In3B2PAs4 (Imm2), (010) surface, 7.6 Å film by HSE06 hybrid DFT => theoretical band gap 0.00 eV
RuRh₂Co (P4/mmm) by WC => density of states within about 0.2 eV of the Fermi level 1.171 states/eV per atom, mean Fermi velocity 3.973 10⁵ m/s, spin polarisation near the Fermi level -20.72 %, largest spin moment on one atom 1.635 μB
NbV₂Ru₆Zn₃ (Immm) by HSE06 hybrid DFT => volume 13.5 Å³/atom
SrAs₂S₄ (P1), Cuᵢ (q = 0) defect, 35-atom supercell, referenced to the pure elements by AM05 (remark: doubtful: it includes the strain energy of another functional's geometry) => defect formation energy 0.35 eV
CdPbO₃ (0001) (R-3), 10.0 Å slab by MACE-MPA-0 (machine-learned potential) => surface energy 0.58 J/m2
BaCuAlSi₂ (I-4m2), Sn(Si) defect, 1 out of 10 by OFR2 => density of states within about 0.4 eV of the Fermi level 0.261 states/eV per atom
Nb₂IrAl₃ (10-10) (P6₃/mmc), 8.9 Å slab by HSE06 hybrid DFT => work function 3.92 eV
Mg₄In₃ (P6₃/m) by TM => density of states within about 0.4 eV of the Fermi level 0.406 states/eV per atom
TaMnRuGa (F-43m), Ga(Ru) (q = 0) defect, 32-atom supercell, referenced to the pure elements by SevenNet-0 (machine-learned potential) => defect formation energy 1.30 eV
GeBiTe₃ (P-31m), ultrathin sheet, 4-layer slab by rVV10 => ionization energy 5.08 eV
WNi₆Ga (P4/mmm), In(Ga) defect, 1 out of 4 by HSE06 hybrid DFT => substitution energy 0.89 eV
YAu₄Zn₃ (10-10) (R-3m), 5.1 Å slab by DFT-LDA => work function 4.45 eV
MnAl12 (Im-3), Bi substituting for Mn, 1 in 4 by DFT-LDA => density of states within about 0.4 eV of the Fermi level 0.384 states/eV per atom
Mg2TiSiN4 (Pmn21), neutral Si vacancy, 32-atom cell by r2SCAN meta-GGA => mean outward shift of the defect site's first shell of neighbours 0.318 Å, largest shift of a host atom 0.374 Å
NaCN4H3O (Pmma) by HSE06+D3 => lattice constant a 6.325 Å, lattice constant b 5.792 Å, lattice constant c 5.582 Å; vs experiment: a = 6.45, b = 5.868, c = 5.624 Å (diffraction, on the paper's own axes)
CoCu₂Al₈ (001) (C2/m), 9.9 Å slab by r2SCAN meta-GGA => work function 4.04 eV
CaMg5Cu2 (Immm), (010) surface, 12.3 Å film by HSE12s => theoretical band gap 0.00 eV
Pt₃Al (P4/mbm), Zr(Al) defect, 1 out of 8 by r²SCAN+SOC => density of states within about 0.4 eV of the Fermi level 0.535 states/eV per atom
HfTiMoSi₆ (P2), Mo(Hf) (q = 0) defect, 36-atom supercell, referenced to the pure elements by BEEF-vdW (remark: doubtful: it includes the strain energy of another functional's geometry) => defect formation energy -0.12 eV
Y₂ZnAl (P4/mmm), V(Y) (q = 0) defect, 32-atom simulation cell by r2SCAN meta-GGA => mean outward shift of the defect site's first shell of neighbours -0.072 Å, largest shift of a host atom 0.491 Å
Ta₂Co₃Sn, (10-10)-cut slab, ~13 Å thick, indexed on the ordered crystal's axes, outermost Co replaced by Ni by HSE06 hybrid DFT => density of states within about 0.2 eV of the Fermi level 0.694 states/eV per atom
Y2PtGa8 (P4/mmm) by r²SCAN+SOC => density of states within about 0.4 eV of the Fermi level 0.314 states/eV per atom
Hf₂VPd₉ (P4/mmm), neutral antisite vanadium on the Pd sublattice (site 1 of 4), 24-atom supercell, referenced to the pure elements by PET-OMat-S (machine-learned potential) => defect formation energy 0.75 eV
Ag₂GaS₃ (Cc) by r2SCAN meta-GGA => volume 21.9 Å³/atom